Simulation summary

Within r2SCAN meta-GGA, Cu3Ni2 (C2/m) is found to have a resistivity ρ at 300 K of 4 micro-ohm cm.
BaAuGa3 (I4mm) was studied in optB86b-vdW, where its cell volume per atom equals 23 Å^3/atom.
Within GAM, Cr7Ge (Pm-3) is found to have a density of electronic states g(E) within roughly 0.2 eV on either side of the Fermi level of 0.938 states/eV per atom.
Within SevenNet-l3i5 (machine-learned potential), CsLiGeF6 (P312) is found to have a bulk elastic modulus of 26 GPa.
Within r²SCAN+rVV10, α-MoTe2 (-0.5% uniaxial strain along [11-20]) is found to have a min. optical phonon freq. at Γ (imag. as negative) of 23.54 1/cm.
CdPb2S2Se (I4/mmm) was studied in SCAN (remark: doubtful: it includes the strain energy of another functional's geometry), where its ΔH_f equals -0.6 eV per atom.
Within PET-MAD-S 1.6 (machine-learned potential), Mg4BiSbN6 (Cm) is found to have a Voigt–Reuss–Hill shear modulus of 60.51 GPa, an E_VRH of 154.2 GPa, a maximum phonon frequency at Γ (simulation cell) of 724.8 1/cm, a Poisson's ratio (Voigt–Reuss–Hill average) of 0.274, a polycrystalline longitudinal sound velocity of 6.212 km/s and a S-wave velocity of the polycrystalline material of 3.466 km/s.
ClN2Sr2 (C2/c) was studied in PET-OMAD-S (machine-learned potential) (remark: without LO-TO splitting), where its maximum zone-center phonon frequency (no LO-TO splitting) equals 1291 1/cm.
Within r²SCAN+D3(BJ), rock-salt OSr is found to have a cell volume per atom of 17 Å^3/atom. In the lab, it shows a volume of 17.18 Å³/atom (diffraction).
MgPt5 (P4/mmm) (on the lattice of Pt5Ag) was studied in DFT (PBEsol), where its min. optical phonon freq. at Γ (imag. as negative) equals 46.29 1/cm.
ClHIK (Pm) (at 8 GPa) was studied in HSE06 hybrid DFT, where its cell volume per atom equals 23 Å^3/atom.
CdN2Si (I-42d) (at 15 GPa) was studied in r2SCAN meta-GGA (remark: without LO-TO splitting), where its maximum zone-center phonon frequency (no LO-TO splitting) equals 991 1/cm.
Within SCAN, GeNb4Sn3 (P-43m) (remark: doubtful: it includes the strain energy of another functional's geometry) is found to have a ΔH_f of 1.2 eV per atom.
Within r2SCAN meta-GGA, AgF6KPb (P312) is found to have an electron band mass of 0.93 m_0.
Within HSE06 hybrid DFT, CdPt2SrZn (I-4m2) is found to have a density of electronic states g(E) within roughly 0.2 eV on either side of the Fermi level of 0.315 states/eV per atom.
Within HISS+SOC, AgBeCuGeS4 (I-4) is found to have a calculated minimum direct band gap of 2.107 eV.
Cl4LiY (C2/m) was studied in r²SCAN+D3(BJ), where its min. optical phonon freq. at Γ (imag. as negative) equals 71.09 1/cm.
Within r2SCAN meta-GGA, CdMgSSe (P1) is found to have a mean high-frequency relative permittivity of 5.165 and a direction-averaged n(0) of 2.273.
As2In5P2Sb (I-4m2) was studied in PET-OMat-S (machine-learned potential) (remark: without LO-TO splitting), where its maximum zone-center phonon frequency (no LO-TO splitting) equals 286 1/cm.
YInSi2O7 (C2) was studied in DFT (PBEsol), where its ΔH_f equals -2.8 eV per atom.
cubic O2Sn (Pa-3) was studied in r2SCAN meta-GGA (remark: without LO-TO splitting), where its maximum zone-center phonon frequency (no LO-TO splitting) equals 656 1/cm. In the lab, O2Sn (rutile (cassiterite), P42/mnm) shows a highest zone-centre phonon of 773 cm⁻¹ (Raman).
Within SOGGA11, chalcopyrite ZnSiP2 (I-42d) (+1.5% biaxial strain in the (001) plane, other dimensions held) is found to have a strain energy of 4.695 meV/atom and a mean biaxial stress (tension positive) of 2.759 GPa.
VCr2 (I4/mmm) was studied in HSE06 hybrid DFT, where its calculated E_gap equals 0.0 eV.
Within r2SCAN meta-GGA, MoRuTi2 (Fm-3m) is found to have a D_calc of 8.086 g cm⁻³, an avg. NN distance r_NN of 2.693 angstrom, a length of lattice vector a of 6.219 angstrom and an avg. NN distance at the Ti site (8 neighbors) of 2.693 angstrom.